DFT results

Q: What does r2SCAN+D4 give for Hg2AsI (Pmma)?
A: The volume is 33 Å^3/atom.

In the lab, TeI (C2/m) shows a volume of 37.97 Å³/atom (diffraction).
Task: estimate the r2SCAN+rVV10 result for β-TeI.
Answer: volume 39 Å^3/atom

Q: What does r²SCAN give for BaTlSn4 (P6/mmm)?
A: The volume is 31 Å^3/atom.

Q: What does r2SCAN+rVV10 give for Na2SrSbH (P42/mmc)?
A: The volume is 23 Å^3/atom.

In experiments on Ba3SrTa2O9 (P63/mmc), the volume is 16.34 Å³/atom (diffraction).
Task: estimate the r2SCAN+rVV10 result for Ba3SrTa2O9 (P-3m1).
Answer: volume 15 Å^3/atom

Task: estimate the HSE result for AcGaO3 (R-3c).
Answer: volume 12 Å^3/atom

Task: estimate the r²SCAN result for KBiTi2O6 (P4mm).
Answer: volume 13 Å^3/atom

Q: What does r²SCAN give for Li2MnWO6 (R3)?
A: The volume is 10 Å^3/atom.